First-principles data

| formula | space group | case | experiment | method | remark | result |
|---|---|---|---|---|---|---|
| Li2BaAs2 | I4/mmm | - | - | DFT-r2SCAN | - | net moment 0.0 μB per atom |
| Al2Te3 (dialuminum tritelluride) | Cc | - | Al2Te3 (phase not stated): formation enthalpy = -319 kJ/mol | DFT-HSE06 | - | energy of formation -0.6 eV per atom |
| BeRh2Sc | P4/mmm | - | - | DFT-r2SCAN | - | density 7.95 g/cm³; energy above competing phases 77 meV/atom; cohesive energy 5.45 eV/atom; states at Fermi level 0.30 per eV per atom |
| BiNiF6 | R-3 | - | - | r2SCAN+U | - | density 5.52 g/cm³; energy above competing phases 34 meV/atom; states at Fermi level 0.18 per eV per atom |
| ZrTiSi | P-62m | - | - | DFT-r2SCAN | - | density 5.26 g/cm³; energy above competing phases -48 meV/atom; cohesive energy 5.86 eV/atom; states at Fermi level 0.52 per eV per atom |
| RbMnFeS3 | Ama2 | - | - | DFT-r2SCAN | - | largest atomic moment 3.65 μB; magnetisation 0.00 T; lead of parallel spins over the best other order -414 meV per magnetic atom |
| SnIr2LaGe | P4/nmm | - | - | DFT-r2SCAN | - | bulk modulus 151 GPa |
| Ni2KF5 | C2/m | - | - | r2SCAN+rVV10 | - | net moment 0.0 μB per atom |
| Bi3O4Br2 | Cmmm | ISPIN = 1 | - | r2SCAN+rVV10 | - | volume 18 Å³ per atom |
| MoVBa2O6 | Fm-3m | - | - | DFT-r2SCAN | - | bulk modulus 149 GPa |
| Fe8Gd8Br3 | P3m1 | - | - | r2SCAN+rVV10 | - | volume 23 Å³ per atom |
| Cr2H(NH2)5 | Pm | - | - | r2SCAN+rVV10 | - | volume 9 Å³ per atom |
| CaCdO2 | I41/amd | - | Cd0.5Ca0.5O (alloy, Fm-3m): optical gap = 2.83 eV | DFT-HSE06 | - | calculated least direct gap 3.52 eV; density 5.73 g/cm³ |
| Al4Ni2Co | P4/mmm | - | - | DFT-r2SCAN | - | energy of formation -0.6 eV per atom |
| Al2Pm2CaO7 | I4/mmm | - | - | DFT-r2SCAN | 4f levels left out | calculated band gap 3.7 eV |
| VMnCs2F6 | Fm-3m | - | - | r2SCAN+U | - | energy of formation -3.0 eV per atom |